When a two-dimensional crystal of ZrS$_2$ (+1.5% biaxial strain in its plane) is calculated with HSE06@PBE, the electron affinity (EA) is 5.45 eV.
We ran GFN1-xTB (tight binding) on Ti$_5$C$_2$N$_3$ (R$\bar{3}$m, no. 166) and found that its incompressibility is 247 GPa.
When Zn$_3$Be$_2$S$_4$Se (R3m, no. 160) is calculated with GGA-PBE, the average volume per atom is 18.5 Å³/atom.
We ran GGA-PBE on AlSc$_2$N$_3$ (I4/mmm, no. 139) (-2.4% biaxial strain in the (110) plane) (remark: without LO-TO splitting) and found that its top zone-centre optical mode is 746 cm^-1.
Measurements on Al2GaN3 (alloy, P63mc) find a refractive index of 2.211 (film, along c, prism coupling at 632.8 nm). We ran GGA-PBEsol on Al$_2$GaN$_3$ (P3m1, no. 156) (+2% biaxial strain in the (11-20) plane) and found that its lowest ω$_{opt}$(Γ) (< 0 if imaginary) is 144.0 cm^-1, its average ε$_∞$ is 5.088 and its mean long-wavelength refractive index is 2.256.
We ran r²SCAN on TlMnRbF$_6$ (Imma, no. 74) and found that its max. atomic spin moment m$_s$ is 4.520 Bohr magnetons.
Experiment gives CrSb2 (Pnnm) a volume of 22.59 Å³/atom (diffraction). We ran DFT-LDA on marcasite CrSb$_2$ and found that its average volume per atom is 20.9 Å³/atom.
We ran r2SCAN+rVV10 on HfZrPbBaO$_6$ (P4mm, no. 99) (at 5 GPa) (remark: doubtful) and found that its average electron effective mass is 0.81 mₑ.